{"formula": "NiAsO₃", "sg": "R3̄", "xc": "r²SCAN+U", "maximum local moment m_max [μB]": 1.70, "saturation magnetic polarisation Js [T]": 0.00, "lowest energy among non-FM spin configurations, referenced to FM [meV per magnetic atom]": -6}
{"formula": "VOBr", "sg": "Pmmn", "case": "scheme: MBD-FI, parts: layers", "xc": "HSE06 without dispersion (on r²SCAN+U+rVV10's structures)", "E_exf (HSE06, no dispersion) [meV/Å^2]": -2.6}
{"formula": "GdHf₂N₃ (gadolinium hafnium nitride)", "sg": "P3̄m1", "case": "(101̄2) surface", "xc": "r2SCAN", "work function Φ [eV]": 1.8}
{"formula": "Mn₂OsGe₅ (manganese osmium germanide)", "sg": "P4̄n2", "xc": "r2SCAN", "shear modulus of elasticity [GPa]": 69, "E [GPa]": 168}
{"formula": "intermetallic TaV", "sg": "Cmmm", "xc": "r2SCAN", "elongation of the equilibrium crystal habit": 1.03, "flatness of the Wulff construction": 1.004, "weighted surface energy of the Wulff shape [J/m²]": 2.49, "formation energy of a 5 nm nanoparticle [eV/atom]": 0.365, "ECS sphericity": 0.96}
{"formula": "LiCuMnO₄ (lithium copper manganese oxide)", "sg": "Imma", "case": "(110) surface", "xc": "RPBE", "adsorption energy of intact NH₃ (RPBE) [eV]": -0.63}
{"formula": "(100)-oriented defect chalcopyrite Ga₂HgS₄ surface", "xc": "r2SCAN", "ionisation energy [eV]": 6.6}
{"formula": "RhAs₂ (rhodium arsenide)", "sg": "P2₁/c", "case": "neutral vacancy on the As sublattice", "xc": "r²SCAN+rVV10", "vacancy formation energy of the most electronegative element [eV]": 3.25, "total magnetic moment difference (cell with one vacancy minus perfect cell) [μB]": 0.00}
{"formula": "1T-ZrSe2", "sg": "P-3m1", "case": "neutral Zr vacancy", "xc": "r²SCAN+rVV10", "total magnetic moment difference (cell with one vacancy minus perfect cell) [μB]": 0.00}
{"formula": "LaPd₂Si₂ (lanthanum palladium silicide)", "sg": "I4/mmm", "case": "(103) surface", "xc": "the study of adsorption in HSE06 (starting from r²SCAN's structures)", "hydrogen adsorption energy calculated with the HSE06 hybrid functional [eV]": -0.572, "energy of adsorption of CO from the Heyd–Scuseria–Ernzerhof (HSE06) functional [eV]": -1.16, "atomic hydrogen adsorption energy minus CO adsorption energy with the HSE06 hybrid functional [eV]": 0.58}
{"formula": "Mg2C", "sg": "Fm-3m", "case": "interstitial Pd", "xc": "r²SCAN, against HSE06's band edges", "donor transition level below the conduction band minimum [eV]": 0.52, "ionisation energy of the defect's deepest level with respect to the closer band edge [eV]": 0.59}
{"formula": "BiMnVO₅ (bismuth manganese vanadium oxide)", "sg": "P1̄", "case": "neutral vacancy on the O sublattice, O-rich", "xc": "r2SCAN", "formation energy [eV]": 3.8}
{"formula": "(302̄)-oriented Al₄CdP₄Se surface", "sg": "Cm", "xc": "r²SCAN+rVV10", "semilocal ionisation potential IP = E_vac − EV [eV]": 5.98, "electron affinity Eea calculated with a semilocal XC functional [eV]": 3.88}
{"formula": "Li₂PtSb (lithium platinum antimonide)", "sg": "F4̄3m", "case": "face: (1 0 0), rich: Sb", "xc": "r²SCAN+rVV10", "minimum surface energy among (100) terminations at the Sb-rich end of the chemical potential range [J/m²]": 0.72, "Φ of the (100) surface (lowest-energy termination, Sb-rich limit) [eV]": 3.99}
{"formula": "Mg₃B₂O₆", "sg": "Pnnm", "xc": "r²SCAN (on a learned potential's structures, which DFT didn't relax again where its forces were small, with any size correction from that potential's own relaxations)", "diffusion barrier of interstitial copper along the most favourable path [eV]": 1.265}
{"formula": "C18F16", "sg": "P-1", "xc": "r²SCAN+rVV10", "shear modulus of elasticity [GPa]": 5, "E [GPa]": 14}
{"formula": "Ag₈Al₇NbO₁₆ (silver aluminum niobium oxide)", "sg": "P3̄m1", "xc": "r2SCAN", "mass per unit volume [g/cm^3]": 6.30, "energy above the lowest-energy combination of other phases [meV atom⁻¹]": 150, "cohesive energy Ec [eV/atom]": 5.19, "DOS(EF) [per eV per atom]": 0.19}
{"formula": "La₂S₃ (lanthanum sulfide)", "sg": "Pnma", "case": "(100) surface", "xc": "r2SCAN", "remark": "on (100), next to La and S", "r2SCAN N₂* dissociation barrier [eV]": 4.76, "activation barrier Ea for dissociative adsorption of N₂(g) calculated with the r2SCAN functional [eV]": 4.54, "final-state energy for N₂ dissociation onto adjacent sites (r2SCAN) [eV]": 4.15, "transition-state (TS) energy for N₂ splitting at the r2SCAN level [eV]": 4.540}
{"formula": "tetragonal In₂S₃", "case": "Ti replacing In", "xc": "the study of a defect in HSE06 (with r²SCAN's lattice and size correction)", "depth of the defect donor level from the conduction band edge (HSE06 hybrid functional) [eV]": 0.82, "HSE06-calculated depth ΔE of the deepest defect level from the closer of Ec and Ev [eV]": 0.82}
{"formula": "Lu₂Se (lutetium selenide)", "sg": "P6₃/mmc", "case": "no spin", "xc": "r2SCAN", "mass per unit volume [g/cm^3]": 9.24, "cohesive energy Ec [eV/atom]": 4.86, "DOS(EF) [per eV per atom]": 1.706}
{"formula": "intermetallic EuMgPd", "sg": "Pnma", "observed": "volume = 23.96 Å³/atom (diffraction)", "xc": "r2SCAN", "volume [Å³ per atom]": 23}
{"formula": "MgInBr₃ (magnesium indium bromide)", "sg": "Pnma", "xc": "DD-RSH-CAM with spin-orbit coupling", "calculated energy by which the lowest direct gap exceeds the band gap with the DD-RSH-CAM functional [eV]": 0.37}
{"formula": "rhodonite (Mn₄CaSi₅O₁₅)", "case": "neutral vacancy on the O sublattice, O-rich", "xc": "r²SCAN+U", "formation energy [eV]": 5.5}
{"formula": "intermetallic Fe₄Co", "sg": "I4/mmm", "xc": "r2SCAN", "net magnetization [μB/atom]": 2.5}
{"formula": "TiVB₄ (titanium vanadium boride)", "sg": "P6/mmm", "case": "(101̄2) surface", "xc": "r2SCAN", "remark": "on (10−12), O next to Ti, H to B and Ti", "r2SCAN H₂O* dissociation barrier [eV]": 0.56, "final-state energy for H₂O dissociation onto adjacent sites (r2SCAN) [eV]": -1.14, "transition-state (TS) energy for H₂O splitting at the r2SCAN level [eV]": -0.129}
{"formula": "Zr₃WN₆ (zirconium tungsten nitride)", "sg": "Cmc2₁", "xc": "r2SCAN", "remark": "without LO-TO splitting", "top zone-centre optical mode [cm^-1]": 943}
{"formula": "intermetallic LuMn₆Sn₆", "sg": "P6/mmm", "xc": "r2SCAN", "elongation of the equilibrium crystal habit": 1, "flatness of the Wulff construction": 1.05, "relative area of the most exposed facet family in the Wulff construction [%]": 40, "weighted surface energy of the Wulff shape [J/m²]": 0.923, "formation energy of a 5 nm nanoparticle [eV/atom]": -0.026, "ECS sphericity": 0.95}
{"formula": "GeV₂O₆", "sg": "P4₂/mnm", "xc": "HSE06", "calculated min. direct gap [eV]": 2.79, "mass per unit volume [g/cm^3]": 5.24, "energy above the lowest-energy combination of other phases [meV atom⁻¹]": 9}
{"formula": "ZrMnSi", "sg": "Pnma", "case": "(101) surface", "xc": "r2SCAN", "work function Φ [eV]": 3.6}
{"formula": "Tl₂₄PbZn₇Cl₄₀ (thallium lead zinc chloride)", "sg": "I4̄m2", "xc": "HSEsol", "calculated bandgap [eV]": 3.8}
{"formula": "DyH₂ (dysprosium hydride)", "sg": "Fm3̄m", "xc": "r2SCAN", "remark": "4f moments left out", "net magnetization [μB/atom]": 0.0}
{"formula": "CsNa5As2", "sg": "Immm", "xc": "r²SCAN+rVV10", "elongation of the equilibrium crystal habit": 1.04, "flatness of the Wulff construction": 1.12, "relative area of the most exposed facet family in the Wulff construction [%]": 28, "weighted surface energy of the Wulff shape [J/m²]": 0.37, "formation energy of a 5 nm nanoparticle [eV/atom]": -0.403, "ECS sphericity": 0.94}